We ran HSE06 on a neutral copper vacancy defect (next to 11 Cu and 1 Sb) in copper antimonide (Cu8Sb) (I4/mmm) (27-atom cell, Cu-rich growth conditions) (remark: doubtful: it includes the strain energy of another functional's geometry) and found that its formation energy is 0.88 eV.
When a neutral gallium antisite on the indium site (site 4 of 5) in indium gallium selenide (In5GaSe6) (P3m1) (36-atom supercell, referenced to the pure elements) is calculated with r²SCAN+D3(BJ)-ATM+SOC, the formation energy is 0.04 eV.
When In substituting for Cd (next to 1 S and 3 Se) in MgCd5S2Se4 (R3) (1 in 10) is calculated with r²SCAN+D3(BJ)-ATM, the substitution energy is 1.13 eV.
When Pb2GeBr6 (C2/m) is calculated with r²SCAN+rVV10, the volume is 33.0 Å³ per atom.
We ran PBEsol+DMFT on beta-Mn3Al9Si and found that its largest lasting moment of a d shell in the paramagnet is 0.866 μB and its largest instantaneous moment of a d shell is 2.069 μB.
We ran HSE06 on chlorine replacing oxygen (site 3 of 3) in copper indium oxide (CuInO3) (R3m) (1 of 21 replaced) (remark: doubtful: it includes the strain energy of another functional's geometry) and found that its substitution energy is 1.34 eV.
When HgZn2SSe2(010) surface (Imm2) (thickness t = 8.1 Å) is calculated with HISS, the calculated band gap is 2.25 eV.
We ran PBEsol on Pt2AgCu4 intermetallic (R3m) and found that its formation energy is -0.04 eV per atom.
We ran PBEsol on a film, in (110) orientation, of TaNiAl2 intermetallic (thickness ≈ 8 Å, indices referred to the ordered cell, Ge substituted for the outermost Al) and found that its mean distance to the nearest neighbour is 2.541 Å, its height between the outermost atoms is 6.226 Å and its distance from a replaced site to the nearest atom of the rest of the film is 2.519 Å.
When hafnium zirconium niobium nitride (Hf2Zr3NbN6) (P4mm) is calculated with HSE06 (remark: doubtful: it includes the strain energy of another functional's geometry), the formation energy is -1.77 eV per atom.
When the (100) surface plane of Lu2Au2In intermetallic (P4/mbm) (thickness t = 11.6 Å) is calculated with r²SCAN, the mean distance to the nearest neighbour is 2.873 Å, the distance between the film's outermost nuclei is 9.909 Å and the shortest distance between two atoms is 2.840 Å.
When TiAl3-type Pd3In is calculated with PBEsol+DMFT, the largest lasting moment of a d shell in the paramagnet is 0.014 μB and the largest instantaneous moment of a d shell is 0.684 μB.
We ran HSE06 on the (100) surface of HfTiZnGa (I-4m2) (6.2 Å film) and found that its work function is 3.89 eV.
We ran sX-LDA on In2Ga2Al3Sb7 (Imm2) and found that its calculated widest gap near the Fermi level is 0.689 eV and its calculated gap between filled and empty levels is 0.689 eV.
We ran PBEsol on the (11-20) surface of CrWCN (P3m1) (5.6 Å film) and found that its density of states within about 0.2 eV of the Fermi level is 0.555 states/eV per atom.
When trigonal BaSi2 (P-3m1) is calculated with r²SCAN, the lattice constant a is 4.058 Å and the lattice constant c is 5.380 Å. Experiment gives it a = 4.047, c = 5.33 Å (experimental value quoted from Evers).
When β-PbO2 (P42/mnm) is calculated with r²SCAN, the calculated band gap is 0.00 eV. Experimentally, it has an optical gap of 1.7 eV (β).
We ran PBEsol on SrSbAsO6(11-20) surface (P312) (thickness t = 5.1 Å) and found that its electron affinity is 3.77 eV.
We ran MS0 on the (100) surface plane of W2Al5 intermetallic (P4/mbm) (thickness t = 4.6 Å) (remark: doubtful: it includes the strain energy of another functional's geometry) and found that its surface energy is 2.03 J/m².
When beryllium arsenide (BeAs2) (C2/c) is calculated with HSE06, the calculated widest gap near the Fermi level is 1.040 eV and the calculated gap between filled and empty levels is 1.040 eV.
When a neutral manganese vacancy defect in manganese indium tin oxide (MnIn2SnO6) (R3) (simulation box of 40 atoms) is calculated with HSE06, the density of states within about 0.4 eV of the Fermi level is 0.094 states/eV per atom, the spin polarisation near the Fermi level is 99.71 %, the net spin moment of the cell is 13 μB and the largest spin moment on one atom is 3.944 μB.
We ran r²SCAN on arsenic replacing gallium in Ga2S2Te (I41md) (1 of 12 replaced) and found that its substitution energy is 2.72 eV.
When SrRhBi intermetallic (P21/m) is calculated with PET-OMat-S (machine-learned potential), the volume is 30.8 Å³ per atom.
We ran PET-OMat-S (machine-learned potential) on I substituting for Te in Hg4S2SeTe (I-42m) (1 in 4) and found that its substitution energy is -0.36 eV.